At the r²SCAN+rVV10 level, RuNi2Ge4 (R-3m, rhombohedral) shows a DOS within ~0.2 eV of EF of 0.483 states/eV per atom.

At the HISS level, ScHgGaAl (Pmmm, orthorhombic) shows a DOS within ~0.2 eV of EF of 0.248 states/eV per atom, a Fermi velocity averaged over the Fermi surface of 10.12 10⁵ m/s, a G_VRH of 54.16 GPa, a Young's modulus (Voigt–Reuss–Hill average) of 134.7 GPa, a Poisson's ratio (Hill) of 0.243 and a polycrystalline longitudinal sound velocity of 4.543 km s⁻¹.

At the HSEsol level, V5W3 (Cmmm, orthorhombic) shows a DOS within ~0.2 eV of EF of 0.956 states/eV per atom.

In the lab, CoFe0.5Al0.5 (Pm-3m) shows an ordered moment of 2.68 μB (film, 10 nm, for Fe, 300 K, XMCD sum rules). According to DFT-r2SCAN, Co2FeAl (P4/mmm) has a DOS within ~0.2 eV of EF of 0.237 states/eV per atom, a Fermi velocity averaged over the Fermi surface of 5.620 10⁵ m/s, a DOS spin polarization near EF of 56.80 % and a largest local magnetic moment (spin contribution) of 2.982 μ_B.

According to TPSS, Ta4Co3 (P6/mmm, hexagonal) has a DOS within ~0.2 eV of EF of 0.924 states/eV per atom.

At the DFT-PBEsol level, RhCu2Ga (P4/mmm, tetragonal) (+3% uniaxial strain along [110], other dimensions held) shows a DOS within ~0.2 eV of EF of 0.245 states/eV per atom, a Fermi velocity averaged over the Fermi surface of 6.305 10⁵ m/s, an E_strained − E_unstrained of 10.68 meV/atom and a uniaxial tensile stress (negative in compression) of 8.581 GPa.

At the DFT (LDA) level, LaYCo (Immm, orthorhombic) (+1.6% uniaxial strain along [100]) shows a DOS within ~0.2 eV of EF of 0.988 states/eV per atom.

At the SOGGA11 level, Cu2In (Fd-3m, cubic) shows a DOS within ~0.2 eV of EF of 0.264 states/eV per atom.

At the TM level, iridium diboride (Pmmn, orthorhombic) shows a DOS within ~0.2 eV of EF of 0.281 states/eV per atom.

According to r²SCAN+SOC, ZrCu4ZnAl2 (P4/mmm, tetragonal) has a DOS within ~0.2 eV of EF of 0.313 states/eV per atom.

At the HISS level, RePt2 (Cmcm) shows a DOS within ~0.2 eV of EF of 0.423 states/eV per atom.

At the DFT-HSE06 level, MoIr2Al (P4/mmm, tetragonal) shows a DOS within ~0.2 eV of EF of 0.200 states/eV per atom, a Fermi velocity averaged over the Fermi surface of 9.705 10⁵ m/s, a G_VRH of 186.7 GPa, a Young's modulus (Voigt–Reuss–Hill average) of 464.4 GPa, an elastic modulus C11 of 600.0 GPa and an elastic modulus C12 of 124.9 GPa.

At the optPBE-vdW level, Y2Cu3In (Cm, monoclinic) shows a DOS within ~0.2 eV of EF of 0.621 states/eV per atom.

At the r²SCAN+SOC level, YScZn2Ga2 (P-3m1, trigonal) shows a DOS within ~0.2 eV of EF of 0.455 states/eV per atom.

According to optB88-vdW, AgPt7Ge2 (Cm) (remark: doubtful) has a DOS within ~0.2 eV of EF of 0.554 states/eV per atom.

According to LDA (VWN), Ti2TaSn (Fm-3m, cubic) has a DOS within ~0.2 eV of EF of 0.807 states/eV per atom and a Fermi velocity averaged over the Fermi surface of 3.063 10⁵ m/s.